Computed values

Mo2W2S7Se in Pm, monoclinic, biaxial ε_∥ = -1.5%, (001) plane by MACE-MPA-0+D3(BJ) (machine-learned potential) -> atomic volume 17.6 Å3/atom
ε-FeSi in P213, +1.6% uniaxial strain along [111] by SevenNet-0 (machine-learned potential) -> atomic volume 11.1 Å3/atom
Ti2ZrHfSi2Ge2 in Pm, monoclinic, biaxial ε_∥ = -3%, (100) plane by DFT-r2SCAN -> atomic volume 16.1 Å3/atom
CuAl in Pmmn, orthorhombic, biaxial ε_∥ = +2.4%, (010) plane by DFT-PBE -> atomic volume 14.0 Å3/atom; vs measured: unstrained CuAl (C2/m): volume = 14.03 Å³/atom (diffraction)
WLa2MgO6 in R-3, rhombohedral, biaxial ε_∥ = +2.4%, (11-20) plane by DFT-PBE -> atomic volume 13.0 Å3/atom
Ge2Sc4Se3Te5 in R3m by rev-vdW-DF2 -> atomic volume 26.8 Å3/atom
Hf2SrCaO6 in P4/mmm, tetragonal by MACE-MPA-0 (machine-learned potential) -> atomic volume 14.0 Å3/atom
WMoS2Se2 in P3m1, -1.2% biaxial strain in the (0001) plane by PET-OMat-S+D3(BJ) (machine-learned potential) -> atomic volume 18.3 Å3/atom
Al2PAs in Pmn21, orthorhombic by DFT (LDA) -> atomic volume 21.3 Å3/atom
GaIn2Se2S2 in P3m1, trigonal by DFT (LDA) -> atomic volume 24.6 Å3/atom
SnGe3O8 in P2, monoclinic by DFT-PBEsol -> atomic volume 9.9 Å3/atom
pyrochlore lutetium dititanate, external pressure of 4 GPa by DFT-PBEsol -> atomic volume 11.1 Å3/atom
MoWN2 in Pmm2, orthorhombic, -0.75% [100] uniaxial strain by DFT (LDA) -> atomic volume 9.8 Å3/atom
AlB2-type ZrB2 in P6/mmm, -1.2% biaxial strain in the (0001) plane by DFT-PBE -> atomic volume 10.1 Å3/atom; vs measured: unstrained ZrB2 (P6/mmm): volume = 10.18 Å³/atom (diffraction)
Ag2BaO2 in P-3m1, trigonal by DFT-PBE -> atomic volume 18.3 Å3/atom
Na4SiO4 in P-1, -1% uniaxial strain along [010] by DFT-PBE -> atomic volume 13.2 Å3/atom; vs measured: unstrained Na4SiO4 (P-1): volume = 12.71 Å³/atom (diffraction)
RbLiCd2Cl6 in P4/mmm, at 3 GPa by PET-MAD-S 1.6 (machine-learned potential) -> atomic volume 25.9 Å3/atom
BaNiS2 in P4/nmm by DFT-r2SCAN -> atomic volume 21.8 Å3/atom; vs measured: volume = 21.82 Å³/atom (diffraction)
Lu2NiSiS6 in P4/mmm by DFT-r2SCAN -> atomic volume 18.2 Å3/atom
Ta2Ni in Fm-3m, cubic, -1.6% [001] uniaxial strain by DFT-PBEsol -> atomic volume 16.9 Å3/atom; vs measured: unstrained Ta2Ni (I4/mcm): volume = 15.55 Å³/atom (diffraction)
SrCaO2 in P-6m2 by DFT-PBEsol -> atomic volume 15.1 Å3/atom
Zn2SeTe in R3m, +2% uniaxial strain along [0001] by DFT-PBEsol -> atomic volume 25.4 Å3/atom
TiTa3Nb2C3 in Cm, +1% biaxial strain in the (001) plane by PET-OMat-S (machine-learned potential) -> atomic volume 14.1 Å3/atom
Zn2GeTe3 in P3m1 by DFT (LDA) -> atomic volume 30.0 Å3/atom
TiSiO4 (titanium orthosilicate) in P-3m1, trigonal by SevenNet-0 (machine-learned potential) -> atomic volume 20.6 Å3/atom
SbNbH8 in Cmmm, orthorhombic by PBE+D3(BJ) -> atomic volume 9.2 Å3/atom
In2AsSb in P3m1, trigonal by DFT-PBEsol -> atomic volume 31.4 Å3/atom
Ni (nickel) in Fm-3m, cubic, nonmagnetic calculation by DFT-PBEsol -> atomic volume 10.3 Å3/atom; vs measured: Ni (Fm-3m): volume = 10.94 Å³/atom (diffraction)
MgCu2-type Mo2Hf by DFT-PBEsol -> atomic volume 17.5 Å3/atom; vs measured: volume = 18.13 Å³/atom (diffraction)
Ge3Si13 in Cm, +0.8% biaxial strain in the (001) plane by Tersoff (force field) -> atomic volume 20.7 Å3/atom
hexagonal magnesium diboride, external pressure of 9 GPa by DFT-r2SCAN -> atomic volume 9.0 Å3/atom; vs measured: MgB2 (P6/mmm) at ambient pressure: volume = 9.68 Å³/atom (diffraction)
Ge3S2Se in P2/m, monoclinic by PET-OMat-S (machine-learned potential) -> atomic volume 21.0 Å3/atom